First-principles data

As measured, unstrained TaCo2Al (L2_1, Fm-3m) has a saturation moment per atom of 0.375 μB. We ran DFT-PBEsol on Heusler TaCo<sub>2</sub>Al ((001) plane strained biaxially by +1%, remaining dimensions unchanged) (remark: doubtful: the smearing may have much effect on the result) and found that its magnetic moment is 0.50 μ_B/atom.

In the lab, unstrained Fe0.5Ni0.5 (alloy, Fm-3m) shows a saturation moment per atom of 1.56 μB (single crystal, 300 K, disordered, volume magnetization). When L10 FeNi (uniaxially strained by -1.2% along [001]) is calculated with PBEsol+SOC, the magnetic moment is 1.61 μ_B/atom.

Experimentally, CoPd3 (phase not stated) has a saturation moment per atom of 0.85 μB (extrapolated to 0 K and infinite field, magnetic induction). We ran r2SCAN-L on CoPd<sub>3</sub> [Pmmn, orthorhombic] (↑↑↓↓ spin order) and found that its magnetic moment is 0.00 μ_B/atom.

When V<sub>2</sub>Sn<sub>3</sub>SSe<sub>9</sub> [P3m1, trigonal] (in the Ta<sub>2</sub>Sn<sub>3</sub>SSe<sub>9</sub> lattice) is calculated with r2SCAN+rVV10, the magnetic moment is 0.14 μ_B/atom.

When VBr<sub>3</sub> [C2/m, monoclinic] (ferromagnetic configuration) is calculated with DFT-r2SCAN, the magnetic moment is 0.50 μ_B/atom.

When UCoAs2 (P4/nmm) is measured, the net moment is 0.45 μB/atom (roughly). We ran DFT-HSE06 on UCoAs<sub>2</sub> [P4/nmm, tetragonal] and found that its magnetic moment is 0.65 μ_B/atom.

We ran PBEsol+SOC on Fe<sub>6</sub>Ga<sub>2</sub>N [P4/mmm, tetragonal] ((001) in-plane biaxial strain of +2.4%) and found that its magnetic moment is 1.04 μ_B/atom.

When MoMnCu<sub>6</sub> [P-6m2, hexagonal] (in the MoMnCo<sub>6</sub> lattice) is calculated with DFT-r2SCAN, the magnetic moment is 0.52 μ_B/atom.

When NbCo<sub>2</sub> [P6<sub>3</sub>/mmc, hexagonal] (uniaxially strained by -1% along [0001]) is calculated with DFT-HSE06, the magnetic moment is 1.59 μ_B/atom.

When monoclinic FeNbO4 [P2/c] is calculated with LDA+U, the magnetic moment is 0.83 μ_B/atom.

When unstrained Fe2CoGe (F-43m) is measured, the saturation moment per atom is 1.35 μB (polycrystal, 5 K, SQUID magnetometry at 5 T). We ran DFT-PBEsol on Fe<sub>2</sub>CoGe [F-43m, cubic] ((110) in-plane biaxial strain of +1%) and found that its magnetic moment is 1.25 μ_B/atom.

We ran DFT-PBEsol on TaTi<sub>2</sub>O<sub>6</sub> [P-31c, trigonal] and found that its magnetic moment is 0.08 μ_B/atom.

When FeNi<sub>7</sub>B<sub>4</sub> [Cmm2, orthorhombic] (sheared by +4.5% between the [001] and [010] axes) is calculated with OFR2, the magnetic moment is 0.18 μ_B/atom.

We ran DFT-r2SCAN on Mn2Pd3Ni5 [P4/mmm] and found that its magnetic moment is 1.21 μ_B/atom.

When Hf<sub>2</sub>TiV<sub>2</sub>Se<sub>10</sub> [P-3m1, trigonal] is calculated with rVV10, the magnetic moment is 0.15 μ_B/atom.

When CoRuAs [F-43m, cubic] is calculated with DFT-r2SCAN (remark: doubtful), the magnetic moment is 0.22 μ_B/atom.